First-principles data

CuHg2AlS4 (I-4)
functional: HSE06
computed energy band gap: 1.34 eV

Lu2TiO5 (Cmcm)
functional: HSE06
computed energy band gap: 4.81 eV

ZnBe3O4 (I-42m)
functional: HSE06
computed energy band gap: 6.37 eV

CuNi9O10 (P-1)
functional: r2SCAN+U
computed energy band gap: 0.65 eV

RbGd2AgS4 (Cmcm)
functional: HSE06
computed energy band gap: 2.24 eV

ZnBeSe2 (I-42d)
functional: DD-r2SCANH with spin-orbit coupling
computed energy band gap: 3.92 eV

LuSeBr (Pmmn)
functional: DD-r2SCANH with spin-orbit coupling
computed energy band gap: 3.67 eV

YSc15Ta16O64 (C2)
functional: HSE06
computed energy band gap: 5.85 eV

Zn5Se4S (I-4m2)
functional: DD-r2SCANH with spin-orbit coupling
computed energy band gap: 2.84 eV
expt.: ZnS0.2Se0.8 (P63mc): band gap 2.84 eV (nanostructure, UV-vis absorption edge)

BaPbSi2O6 (Cmcm)
functional: DD-RSH-CAM with spin-orbit coupling
computed energy band gap: 6.52 eV

Sc6Te2Se (C2/m)
functional: HSE06
computed energy band gap: 0.00 eV

CdAl4Sb4S (R3m)
functional: r2SCAN
computed energy band gap: 1.02 eV

TmAgTe2 (P3m1)
functional: r2SCAN+rVV10
remark: 4f levels left out
computed energy band gap: 1.36 eV

CsCl-type TlI (Pm-3m)
functional: r2SCAN+rVV10
computed energy band gap: 1.88 eV
expt.: TlI (Cmcm): band gap 2.8 eV

MgAl2GeN4 (Pmn2_1)
functional: r2SCAN+rVV10
computed energy band gap: 4.06 eV

Sr2Ta2O7 (strontium pyrotantalate) (Cmcm)
functional: HSE06
computed energy band gap: 4.46 eV
expt.: band gap 4.6 eV (powder)